Simulation summary

crystal	space group	functional	remark	result	expt.
H3Na2Pd	Immm	r²SCAN	-	formation enthalpy -0.3 eV/atom	-
Nd3Te4	I4/mmm	r²SCAN	4f moments left out	total magnetic moment per atom 0.0 μ_B/atom	-
CsTlF3	R-3	r²SCAN	-	density 6.00 g/cc; energy above the convex hull of competing phases -6 meV/atom; cohesive energy 3.53 eV/atom	-
RbGaSn2O6	C2/m	the Bethe-Salpeter equation (on r²SCAN's bands)	-	BSE binding energy of the lowest singlet exciton 0.426 eV; first bright exciton energy above S1 75 meV; energy spacing from the lowest singlet exciton (S1) to the first nondark one 75 meV	-
HfTiTc	I4mm	linear response in PBEsol	-	λe-ph 0.95	-
BrGeSbSe2	R3m	HSE06	-	calculated bandgap 0.7 eV	-
BiCl	C2/m	r²SCAN+rVV10	-	volume per atom 31 A^3/atom	-
PoSb2Sn2Te4	P-3m1	optB86b-vdW	-	formation enthalpy -0.2 eV/atom	-
sodium trichloride (NaCl3)	R-3m	r²SCAN+rVV10	-	density 1.94 g/cc; cohesive energy 2.37 eV/atom	-
LiLa2FeO6	R-3	r²SCAN+U	-	calculated bandgap 1.7 eV	-
sodium antimonite (NaSbO2)	P2_1	r²SCAN	-	total magnetic moment per atom 0.0 μ_B/atom	-
NiP3Si2	Imm2	PBEsol, Reuss's bound at 300 K	-	bulk modulus in the Reuss approximation at 300 K calculated with the PBEsol functional 111.4 GPa	-
CaIn2Te	I4/mmm	PBEsol	-	density 5.47 g/cc; electronic density of states at the Fermi level N(EF) 0.42 per eV per atom	-
LiMoNbO6	R3	r²SCAN, of the electrons alone, at long wavelengths	-	optical index n 2.285; linear birefringence 0.122	-
niobium oxide diiodide (NbOI2)	C2	r²SCAN, of the electrons alone	-	optical index n 2.491; linear birefringence 0.694	-
BaY2Si3O10	P21/m	r²SCAN	-	electronic dielectric constant 3.05; lowest optical phonon frequency at Γ 63 cm-1; ω_max(Γ) with LO–TO splitting 1084 cm-1; average frequency of the IR-active modes 123 cm-1	-
S6Ti2Zr	R-3	r²SCAN	-	electronic dielectric constant 12.22	-
Mg2Rh4SnTl	P4/mmm	r²SCAN	-	formation enthalpy -0.5 eV/atom	-
LaSi4Y	P6/mmm	r²SCAN	-	volume per atom 20 A^3/atom	-
AcP12Ru4	Im-3	PBEsol, quasi-harmonic to first order	-	αL (directional mean, 300 K, PBEsol) 6.2 10⁻⁶/K; mean linear CTE (300–1000 K, PBEsol) 7.1 10⁻⁶/K; mode-averaged Grüneisen parameter at 300 K calculated with the PBEsol functional 1.41; (∂P/∂T)_V at 300 K from PBEsol 3.22 MPa/K	-
AcOBr	P4/nmm	r²SCAN+D4	without LO-TO splitting	ω_max(Γ) 433 cm-1	-
AlReSi	C2/m	r²SCAN+rVV10	-	total magnetic moment per atom 0.0 μ_B/atom	-
Cs2O	P-3m1	r²SCAN+rVV10	-	lowest optical phonon frequency at Γ 52 cm-1; ω_max(Γ) with LO–TO splitting 345 cm-1; minimum principal static dielectric constant εs,min 5.23	-
GeSe2Sn	Pmc2_1	r²SCAN	-	r2SCAN starting-point direct band gap 1.26 eV	-
pyrite-type platinum dibismuthide	Pa-3	r²SCAN+rVV10	-	formation enthalpy -0.3 eV/atom	-
magnesium orthotellurate (Mg3TeO6)	R3	r²SCAN	-	density 4.65 g/cc; energy above the convex hull of competing phases 10 meV/atom; cohesive energy 4.77 eV/atom	Mg3TeO6 (rhombohedral Mg3TeO6 type, R-3): density = 4.47 g/cm³ (X-ray density)
Ti4N3	R-3m	PBEsol	-	line resistivity at 8 nm linewidth and 300 K (square cross-section) 57.5 uOhm cm	-
C2O2RbZr3	R-3m	r²SCAN	-	total magnetic moment per atom 0.0 μ_B/atom	-
LiBF4	Cmcm	r²SCAN	-	volume per atom 10 A^3/atom	LiBF4 (P3121): volume = 12.67 Å³/atom (200 K, diffraction)
Hf2MoTc	Fm-3m	PBEsol	-	intrinsic resistivity at 300 K 14 uOhm cm	-
CaH4Lu2O2	Imm2	r²SCAN	-	highest hole effective mass in any crystal direction 1.01 m_0; separation ΔE between the top valence band and the next lower band at the hole band edge 1.59 eV; smallest splitting between the lowest and next conduction bands near the conduction band minimum 0.83 eV; closest approach in energy of the top valence band to the next lower band around the VBM 1.42 eV	-
Rb2SiTe4Zn	C2	r²SCAN	-	formation enthalpy -0.7 eV/atom	-